## triclinic Bi$_{4}$AuMo$_{2}$ReO$_{16}$ (P1)
HSE06 results
calculated E$_{g}$ (direct): 1.69 eV

## monoclinic Na$_{2}$SrGeSb$_{2}$(PO$_{4}$)$_{6}$ (C2/c)
r2SCAN results
rigidity modulus: 39 GPa
Young modulus: 96 GPa

## monoclinic lanthanum vanadium oxide LaV$_{3}$O$_{9}$ (P2$_{1}$/m)
G0W0 with spin-orbit coupling results
calculated E$_{gap}$: 4.68 eV

## tetragonal CuAlSi$_{2}$As$_{4}$ (I-4), (103) facet
r2SCAN results
remark: may be polar
surface formation energy: 0.89 J/m^2

## tetragonal In$_{3}$Al$_{3}$SiS$_{8}$ (P4$_{2}$22)
r2SCAN+rVV10 results
bulk modulus B$_{0}$: 33 GPa

## hexagonal K$_{2}$BaAuBO$_{3}$ (P6$_{3}$/mmc)
r2SCAN results
heat of formation: -2.04 eV atom⁻¹

## orthorhombic MgSe (magnesium selenide) (Cmc2$_{1}$)
r2SCAN results
bulk modulus B$_{0}$: 50 GPa
experiment: MgSe (Fm-3m): bulk modulus = 62.8 GPa (powder, energy-dispersive X-ray diffraction under pressure)

## tetragonal Tc-Al compound TcAl (P4/mmm)
r2SCAN results
heat of formation: -0.29 eV atom⁻¹

## RbInTeSe (Ima2)
r2SCAN+rVV10 results
atomic volume: 33.1 A^3/atom

## orthorhombic PbSm2ZrO7 (Imma, no. 74)
HSE06 results
remark: 4f levels left out
calculated E$_{gap}$: 3.43 eV

## AgZn7Ta16O48 (C2/m), (010) surface
r2SCAN results
surface formation energy: 1.10 J/m^2

## triclinic GaC$_{5}$NH$_{5}$I$_{3}$ (P-1)
r2SCAN+rVV10 results
heat of formation: -0.20 eV atom⁻¹

## Ti6NiCd2 (I4/mmm)
r2SCAN results
ρ: 6.19 g/cm³
crystal binding energy relative to isolated atoms: 3.98 eV atom⁻¹
Fermi-level density of states: 0.677 per eV per atom

## cubic Na$_{3}$SF (Pm-3m)
r2SCAN results
hydrogenic donor binding energy: 41.75 meV
a$_{B}$* of a hydrogen-like donor: 12.9 Å
effective static dielectric constant seen by a point charge: 13.8

## Ca2LaMg2Si2O8(AsO4) (I41/acd)
HSE06 results
calculated E$_{gap}$: 5.04 eV

## rhombohedral Ba$_{14}$AcBi$_{6}$In$_{6}$PaO$_{42}$ (R-3)
r2SCANh results
atomic volume: 15.5 A^3/atom

## hexagonal K$_{2}$B$_{3}$C$_{13}$ (P6/mmm)
r2SCAN results
atomic volume: 13.4 A^3/atom

## monoclinic terbium zirconium nitride Tb$_{5}$ZrN$_{6}$ (C2/m), (30-1) facet
r2SCAN results
surface formation energy: 1.20 J/m^2

## hexagonal Zr-Cu-Zn compound ZrCu$_{2}$Zn$_{3}$ (P6/mmm), (21-31) facet
r2SCAN results
vacuum work function: 4.32 eV

## La2Bi4Sn6O21 (I-42d)
HSE06 results
calculated E$_{gap}$: 4.07 eV

## cubic cesium gallium bromide CsGaBr$_{3}$ (Fm-3m)
HSE06+D3 results
calculated E$_{gap}$: 1.40 eV

## Tc3Si (C2/m)
r2SCAN results
atomic volume: 13.4 A^3/atom

## monoclinic ordered Mg$_{0.5}$Zn$_{0.5}$As (C2/m)
r2SCAN+rVV10 results
bulk modulus B$_{0}$: 65 GPa

## rhombohedral AlB$_{3}$C$_{3}$ (R-3c)
r2SCAN results
calculated E$_{gap}$: 0.74 eV

## Y3Bi5O12 (I-43m)
r2SCAN results
atomic volume: 16.6 A^3/atom

## MoB2O6 (Pbcm)
r2SCAN+U+rVV10 results
ρ: 3.18 g/cm³
energy relative to the most stable decomposition products: 72 meV/atom

## Sr23ThPoTe7O48 (P-1)
r2SCANh results
net magnetization: 0.00 μB/atom

## rhombohedral potassium strontium telluride K$_{2}$Sr$_{8}$Te$_{9}$ (R-3m)
G0W0 with spin-orbit coupling results
calculated E$_{gap}$: 3.12 eV

## orthorhombic SrZnO$_{2}$ (strontium zinc oxide) (Pnma), gap: HSE06, wavelength: 589, thickness: 500
r2SCAN with independent particles and HSE06's gap results
difference in optical absorption threshold between polarizations: 0.24 eV
linear absorption coefficient at a wavelength of 589 nm: 0.00 per μm
maximum theoretical power conversion efficiency (PCE) of a solar absorber layer 500 nm thick: 0.1 %
ε$_{∞}$ (IPA): 3.60
Abbe number: 30.3

## tetragonal calcium lanthanum antimonide CaLa$_{2}$Sb$_{2}$ (P4/mbm)
r2SCAN+rVV10 results
heat of formation: -1.27 eV atom⁻¹

## trigonal barium zirconium nitride Ba$_{3}$Zr$_{8}$N$_{12}$ (P-3m1), (0001) facet
r2SCAN results
surface formation energy: 0.54 J/m^2

## rhombohedral Sc-Cu-Al compound Sc$_{2}$CuAl$_{3}$ (R-3m)
r2SCAN results
remark: the magnetic order is undecided
net magnetization: 0.00 μB/atom